cubic trisilver phosphate by DFT-PBE -> atomic volume 14.2 A^3/atom; vs experimental value: volume = 13.68 Å³/atom (diffraction)
KSrCoH6 in P63mc by DFT-PBE -> atomic volume 11.7 A^3/atom
LaMnSiO in P4/nmm by DFT-r2SCAN -> atomic volume 18.5 A^3/atom
Cs3Sb2I6Cl3 in C2/c by HSEsol -> atomic volume 40.2 A^3/atom
gadolinium(II) chloride (GdCl2) in P2/c by r²SCAN+rVV10 -> atomic volume 26.3 A^3/atom
Ba3Er2O6 in Cmcm by DFT-HSE06 -> atomic volume 18.3 A^3/atom
TbSF in P4/nmm by DFT-r2SCAN -> atomic volume 16.3 A^3/atom; vs experimental value: volume = 16.55 Å³/atom (diffraction)
V4SiSb2 in I4/mcm by DFT-r2SCAN -> atomic volume 16.9 A^3/atom
Rb2KFeF5 in P-421m by r²SCAN+U -> atomic volume 18.2 A^3/atom
RbPd3As2 in C2/m by r²SCAN+rVV10 -> atomic volume 20.9 A^3/atom
RbYCl3 in P6_3/mmc by r²SCAN+rVV10 -> atomic volume 29.1 A^3/atom
Cs6Fe4O7Se2 in P-3m1 by r²SCAN+rVV10 -> atomic volume 22.9 A^3/atom
C3O3N3Cl3 in R-3c by r²SCAN+D4 -> atomic volume 16.6 A^3/atom
RhTe4 in Ccce by r²SCAN+rVV10 -> atomic volume 27.0 A^3/atom
BaY2NiO5 in Immm by r²SCAN+U+rVV10 -> atomic volume 13.6 A^3/atom; vs experimental value: volume = 13.65 Å³/atom (diffraction)
La2NCl3 in Ibam by r²SCANh -> atomic volume 24.6 A^3/atom
CdCr2O5 in P-1 by DFT-PBE -> atomic volume 11.9 A^3/atom
MgMn6Sn6 in P6/mmm by DFT-r2SCAN -> atomic volume 19.5 A^3/atom
TlBiO2Br in P4/mmm by r²SCAN+rVV10 -> atomic volume 19.8 A^3/atom
lithium superoxide (LiO2) in R-3m by DFT-r2SCAN -> atomic volume 9.0 A^3/atom; vs experimental value: LiO2 (Fm-3m): volume = 8.59 Å³/atom (diffraction)
AuTlAs in P2_1/c by r²SCAN+rVV10 -> atomic volume 24.1 A^3/atom
BaCoS2 in P2_1/m by r²SCAN+rVV10 -> atomic volume 22.7 A^3/atom; vs experimental value: BaCoS2 (Cmme): volume = 23.35 Å³/atom (295 K, diffraction)
Ca2CuO2Cl in R-3m by DFT-r2SCAN -> atomic volume 18.0 A^3/atom
NaPb2GdTe4 in I4/mmm by r²SCAN+rVV10 -> atomic volume 32.9 A^3/atom